cubic K3Sb in Fm-3m / HSE06@PBE / computed minimum direct band gap: 1.353 eV [expt.: band gap 1.4 eV (cubic, p-type)]
SnSi3 in P-4m2 / HSE06 hybrid DFT / computed minimum direct band gap: 1.067 eV
cubic antiperovskite Na3OCl, +1% equibiaxial strain in (001) / optB86b-vdW / computed minimum direct band gap: 2.091 eV
TiSi2C3 in P3m1, -1.5% equibiaxial strain in (0001) / DFT (PBEsol) / computed minimum direct band gap: 1.167 eV
fluorite-type SrF2, pressure: 20 GPa / SCAN / computed minimum direct band gap: 8.621 eV
InBPSb in R3m, (0001) in-plane biaxial strain of +3%, no out-of-plane cell relaxation / DFT (PBEsol) / computed minimum direct band gap: 0.398 eV
TiSnS4 in I-4 / HSE03 / computed minimum direct band gap: 2.083 eV
trigonal Mg3Sb2, [11-20] axis strained uniaxially by -1.5% / r2SCAN meta-GGA / computed minimum direct band gap: 1.756 eV
B1 BaSe / GLLB-SC / computed minimum direct band gap: 4.069 eV [expt.: smallest direct gap 3.66 eV (NaCl type, single crystal, 2 K, direct gap at X point)]
ZnTe in F-43m, at 3 GPa / HSE06@PBE / computed minimum direct band gap: 2.498 eV [expt.: ZnTe (F-43m) at ambient pressure: band gap 2.26 eV (bulk)]
antifluorite K2S, [111] axis strained uniaxially by +1% / DFT (PBE) / computed minimum direct band gap: 2.459 eV
c-BN, pressure: 5 GPa / GW (G0W0@PBE) / computed minimum direct band gap: 11.03 eV [expt.: BN (hexagonal (h-BN), P63/mmc): smallest direct gap 6.4 eV (film, 300 K, photocurrent spectroscopy)]